We ran GGA-PBE on cubic double perovskite Sr$_{2}$CrReO$_{6}$ (remark: doubtful) and found that its density of states N(E) averaged over approximately E$_{F}$ ± 0.2 eV is 0.237 states/eV per atom, its spin polarization P close to the Fermi level is -99.92 % and its maximum local spin moment is 2.227 μ_B. When rock-salt TiN (biaxially strained by +1% in the (001) plane) is calculated with GFN1-xTB (tight binding), the E$_{strained}$ − E$_{unstrained}$ is 2.547 meV/atom and the mean in-plane stress (negative in compression) is 3.679 GPa. We ran GGA-PBE on TaBiP$_{2}$O$_{10}$ in Pm, No. 6 and found that its ⟨d$_{NN}$⟩ (P site, 2-fold coordination) is 1.517 Å. We ran GGA-PBEsol on 2H-AlP (P = 0.5 GPa) (remark: without LO-TO splitting) and found that its top zone-centre optical mode is 436 cm⁻¹. We ran r²SCAN on B4PAs2Sb in Pmm2 (remark: doubtful: it includes the strain energy of another functional's geometry) and found that its heat of formation is -0.04 eV atom⁻¹. When CsCl-type YZn is calculated with GGA-PBE, the density of states N(E) averaged over approximately E$_{F}$ ± 0.2 eV is 1.145 states/eV per atom and the mean Fermi velocity ⟨v$_{F}$⟩ is 2.996 10⁵ m/s. We ran MACE-MPA-0 (machine-learned potential) on Si$_{4}$GeC$_{3}$ in P$\bar{4}$3m, No. 215 (+2% strain applied along the [111] axis) and found that its cell volume per atom is 12.9 Å3/atom. When GaAl2N3 in P3m1 is calculated with GGA-PBE, the cell volume per atom is 11.0 Å3/atom. We ran r²SCAN on Pb$_{2}$F$_{2}$ClBr in P4mm, No. 99 (-1.5% strain applied along the [100] axis) and found that its average high-frequency dielectric constant is 4.420 and its long-wavelength index of refraction (isotropic average) is 2.102. We ran r²SCAN on GeIn in Pm$\bar{3}$m, No. 221 and found that its cell volume per atom is 22.3 Å3/atom. We ran GGA-PBEsol on NaInW2O8 in P2 and found that its energy measured from that of the P2/c ordering with an unlike-pair fraction of 0% is 7.369 meV/atom. When ordered Cd$_{0.25}$Zn$_{0.75}$O in P$\bar{4}$3m, No. 215 is calculated with LDA (VWN), the calculated direct band gap is 0.267 eV. When Cd0.25Zn0.75O (alloy, P63mc) is measured, the band gap is 2.46 eV (film, near-band-edge luminescence). When La$_{3}$YO$_{6}$ in R$\bar{3}$, No. 148 is calculated with MACE-MPA-0 (machine-learned potential), the cell volume per atom is 17.8 Å3/atom. We ran GGA-PBE on CdCrF$_{4}$ in I4/mcm, No. 140 (+4.5% shear, axes [110] and [001]) and found that its maximum local spin moment is 3.650 μ_B, its E$_{strained}$ − E$_{unstrained}$ is 2.578 meV/atom and its shear stress component is 1.364 GPa. We ran RPBE on ordered In$_{1.5}$Al$_{1.5}$BN$_{4}$ in P3m1, No. 156 (remark: doubtful: the gap is so narrow that the bands may be crossed or inverted) and found that its calculated E$_{gap}$ is 0.12 eV. When ordered Mg$_{0.5}$Hg$_{0.5}$S in R3m, No. 160 is calculated with vdW-DF-cx, the bulk modulus K is 57 GPa. We ran GGA-PBEsol on Pt$_{2}$ZnCoO$_{4}$ in P2/m, No. 10 (biaxially strained by -3% in the (100) plane) and found that its cell volume per atom is 10.3 Å3/atom. When wurtzite BN is calculated with GGA-PBE, the θ$_{D}$ from elastic constants is 1894 K. Measurements on it find a Debye temperature of 1460 K (w-BN (wurtzite)). When Bi$_{2}$Se in P$\bar{3}$m1, No. 164 is calculated with PBE+D3(BJ), the cell volume per atom is 30.3 Å3/atom. We ran EAM (force field) on TiTaMoCo9 in P4mm and found that its bulk modulus K is 174 GPa. When anti-Ruddlesden-Popper Sr$_{4}$Sb$_{2}$O is calculated with HSE06@PBE, the calculated direct band gap is 1.761 eV. When CoCuNi in P3m1 is calculated with MACE-MPA-0 (machine-learned potential), the bulk modulus K is 172 GPa. When AgMnCrF$_{6}$ in P321, No. 150 is calculated with PBE+U, the magnetization M is 0.89 μ_B/atom. We ran GGA-PBE on Fe$_{7}$NiB$_{4}$ in Amm2, No. 38 (P = 5 GPa) and found that its longest center-to-vertex distance in the Fe coordination polyhedron is 2.682 Å and its ΔV/V$_{0}$ is -2.075 %. We ran MACE-MPA-0 (machine-learned potential) on CoNi$_{3}$GeSi$_{3}$ in Pm, No. 6 (biaxially strained by +3% in the (010) plane) and found that its E$_{strained}$ − E$_{unstrained}$ is 7.885 meV/atom and its mean in-plane stress (negative in compression) is 3.481 GPa. When W$_{3}$NbS$_{4}$Te$_{4}$ in P3m1, No. 156 (+2.4% (0001) biaxial strain, out-of-plane dimension fixed) is calculated with r2SCAN+D3(BJ) (remark: doubtful), the density of states N(E) averaged over approximately E$_{F}$ ± 0.4 eV is 0.222 states/eV per atom. We ran r²SCAN on HfTaNb$_{2}$N$_{4}$ in P2/m, No. 10 and found that its density of states N(E) averaged over approximately E$_{F}$ ± 0.2 eV is 0.366 states/eV per atom. When alpha-quartz SiO2 in P3221 (-3.6% uniaxial strain along [0001], other dimensions held) is calculated with HSE06@PBE, the calculated E$_{gap}$ is 7.60 eV. In experiments on unstrained SiO2 (quartz, P3121), the band gap is 9.3 eV (single crystal, 298 K, indirect). We ran GGA-PBEsol on Co$_{2}$AgAl$_{2}$ in R$\bar{3}$m, No. 166 and found that its lattice parameter a is 2.729 Å, its unit-cell parameter c is 30.92 Å, its ρ is 6.985 g/cm^3 and its nearest-neighbor distance averaged over all atoms is 2.498 Å. We ran GGA-PBEsol on rhombohedral Sb in R$\bar{3}$m, No. 166 (biaxially strained by +1.5% in the (11$\bar{2}$0) plane) and found that its cell volume per atom is 30.2 Å3/atom. Experiment gives unstrained Sb (R-3m) a volume of 29.96 Å³/atom (4 K, diffraction). We ran GGA-PBEsol on Ti$_{2}$TaHfSi$_{4}$ in Pmmm, No. 47 and found that its longest center-to-vertex distance in the Hf coordination polyhedron is 2.931 Å. When ordered In$_{1.5}$Ga$_{0.5}$S$_{3}$ in R3, No. 146 is calculated with GGA-PBE (remark: doubtful: the gap is so narrow that the bands may be inverted), the electron band mass is 0.06 mₑ.